1. BaTiF6 (space group R-3m), in the BaGeF6 lattice: PET-OMAD-S (machine-learned potential) G_Hill 27.54 GPa, Hill-averaged Young's modulus 72.10 GPa, elastic stiffness coefficient c11 108.0 GPa, elastic stiffness coefficient c12 46.15 GPa, elastic stiffness coefficient c13 30.82 GPa, elastic stiffness coefficient c33 135.0 GPa
2. NbC (space group P-6m2), in the NbN lattice: PET-OMAD-S (machine-learned potential) G_Hill 132.7 GPa, Hill-averaged Young's modulus 351.9 GPa, elastic stiffness coefficient c11 518.1 GPa, elastic stiffness coefficient c12 223.5 GPa, elastic stiffness coefficient c13 215.2 GPa, elastic stiffness coefficient c33 705.8 GPa; vs measured: unstrained NbC (Fm-3m): shear modulus 182 GPa, Young's modulus 429 GPa (polycrystal, 300 K, nanoindentation)
3. CsNa3F4 (space group Pm-3m): PBE G_Hill 15.91 GPa, Hill-averaged Young's modulus 40.72 GPa, maximum phonon frequency at Γ (simulation cell) 316.6 1/cm, Voigt-Reuss-Hill Poisson ratio ν_VRH 0.280, vL (polycrystal) 4.127 km s⁻¹, transverse acoustic velocity vT in polycrystalline form 2.282 km s⁻¹
4. L12 TaRh3: PET-OMAD-S (machine-learned potential) G_Hill 151.4 GPa, Hill-averaged Young's modulus 382.2 GPa, elastic stiffness coefficient c11 416.7 GPa, elastic stiffness coefficient c12 193.8 GPa, elastic stiffness coefficient c44 185.8 GPa, maximum phonon frequency at Γ (simulation cell) 246.5 1/cm